Q: What does HSE06 hybrid DFT give for La2 Ni1 O6 Sn1 [Fm-3m] (at a pressure of 10 GPa)?
A: The calculated band gap is 2.61 eV.

Q: What does HSE06 hybrid DFT give for Ag1 Cl6 In1 K2 [Fm-3m]?
A: The calculated band gap is 2.31 eV.

Q: What does DFT (PBEsol) give for monoclinic Ga2S3?
A: The calculated band gap is 1.80 eV.
Measurements on Ga2S3 (Cc) find a band gap of 3.2 eV.

Q: What does DFT (PBE) give for As2 Ga3 P1 [Imm2] (at the lattice parameters of Ga3PSb2)?
A: The calculated band gap is 0.00 eV.

Q: What does r2SCAN meta-GGA give for tetragonal HfO2 ((001) plane strained biaxially by +1.5%)?
A: The calculated band gap is 4.56 eV.
As measured, unstrained HfO2 (phase not stated) has a band gap of 5.5 eV.

Task: estimate the DFT (PBEsol) result for ordered Sc0.5In0.5N [P4/mmm] (+1.5% uniaxial deformation along [001]).
Answer: calculated band gap 0.52 eV

Task: estimate the DFT (PBE) result for C2 Cu1 Fe1 O6 [R-3] (-2.25% biaxial strain parallel to (0001), zero out-of-plane strain).
Answer: calculated band gap 0.00 eV

Q: What does PBE0@PBE give for Ge2 O6 Sn1 [C222]?
A: The calculated band gap is 5.18 eV.

Q: What does r2SCAN meta-GGA give for double perovskite K2AgSbCl6?
A: The calculated band gap is 1.55 eV.

Q: What does PBE0@PBE give for Ba6 Bi1 Na2 O12 Ta1 [R-3]?
A: The calculated band gap is 4.61 eV.

Q: What does r2SCAN meta-GGA give for Ga5 In1 N6 [R3]?
A: The calculated band gap is 1.75 eV.

Q: What does HSE06@PBE give for AsI3 [R-3] (+0.8% uniaxial strain along [1-100])?
A: The calculated band gap is 2.83 eV.
As measured, unstrained AsI3 (R-3) has a band gap of 2.08 eV (293 K, indirect, optical absorption).

Q: What does DFT (PBEsol) give for ordered Mg0.5Zn0.5O [Pmn2_1] ((001) plane strained biaxially by -0.5%)?
A: The calculated band gap is 1.69 eV.
Measurements on Mg0.5Zn0.5O (alloy) find a band gap of 4.5 eV (film).

Q: What does DFT (PBEsol) give for perovskite LaScO3 (+2% biaxial strain parallel to (001), zero out-of-plane strain)?
A: The calculated band gap is 3.87 eV.
As measured, unstrained LaScO3 (Pnma) has a band gap of 6.0 eV (onset of optical conductivity).

Task: estimate the GW (G0W0 from PBE) result for beta-TeO3.
Answer: calculated band gap 2.79 eV
In experiments on it, the band gap is 3.25 eV (VF3-type rhombohedral (phase I, beta-TeO3), powder).

Task: estimate the r²SCAN+D3(BJ) result for Mg2SSe [P3m1].
Answer: calculated band gap 3.31 eV

Q: What does HSEsol give for Ca2 In1 O6 Ta1 [P4/mmm]?
A: The calculated band gap is 2.42 eV.

Task: estimate the revPBE result for Ni3 Pd1 [C2/m] (+0.8% uniaxial deformation along [001]).
Answer: calculated band gap 0.00 eV

Task: estimate the HSE06@PBE result for Bi2 Li2 S1 Se3 [Imm2].
Answer: calculated band gap 0.70 eV

Task: estimate the DFT (PBE) result for Nb4AlC3 MAX phase (+0.75% uniaxial deformation along [1-100]).
Answer: calculated band gap 0.00 eV
In the lab, unstrained Nb4AlC3 (Ti4AlN3 type, P63/mmc) shows a band gap of 0 eV (metallic, no gap).

Q: What does r2SCAN meta-GGA give for Co1 Cu1 S2 [R-3m]?
A: The calculated band gap is 0.54 eV.

Q: What does HSEsol give for CuGaBr4 [C2/m]?
A: The calculated band gap is 1.60 eV.

Task: estimate the HSE06 hybrid DFT result for R-Nb2O5 [C2/m].
Answer: calculated band gap 3.82 eV
Experimentally, Nb2O5 (phase not stated) has a band gap of 3.48 eV.

Q: What does HSE06@PBE give for Mg1 Te3 Zn2 [P3m1] ((11-20) plane strained biaxially by +0.8%)?
A: The calculated band gap is 2.03 eV.

Q: What does HSE06@PBE give for alpha-CsPbI3 [Pm-3m] (at 1 GPa)?
A: The calculated band gap is 1.54 eV.

Task: estimate the HSE03 result for LaAuTi2O6 [P4/mmm] (on the lattice of LaAgTi2O6).
Answer: calculated band gap 2.29 eV

Task: estimate the r2SCAN meta-GGA result for Ge2 Sb2 Se2 Te3 [Cm].
Answer: calculated band gap 0.00 eV

Task: estimate the GW (G0W0 from PBE) result for β-BiI [C2/m] (remark: doubtful: the step to a band edge, which was taken from another method's bands, may not hold here).
Answer: calculated band gap 1.36 eV
Measurements on it find a band gap of 0.12 eV (at 316 K, by angle-resolved photoemission, on a single crystal).

Q: What does PBE+D3 give for ordered MgSe0.25Te0.75 [Cm] ((001) plane strained biaxially by +1.5%)?
A: The calculated band gap is 1.92 eV.

Q: What does r²SCAN+D4 give for LuAgH2F2 [R3m]?
A: The calculated band gap is 2.27 eV.

Task: estimate the r2SCAN meta-GGA result for wurtzite AlN (+0.5% uniaxial deformation along [1-100]).
Answer: calculated band gap 4.87 eV
When unstrained AlN (wurtzite, P63mc) is measured, the band gap is 6.0 eV (300 K).

Task: estimate the GW (G0W0 from PBE) result for Al3PAsSb [P3m1] (-1% uniaxial strain along [11-20]).
Answer: calculated band gap 0.97 eV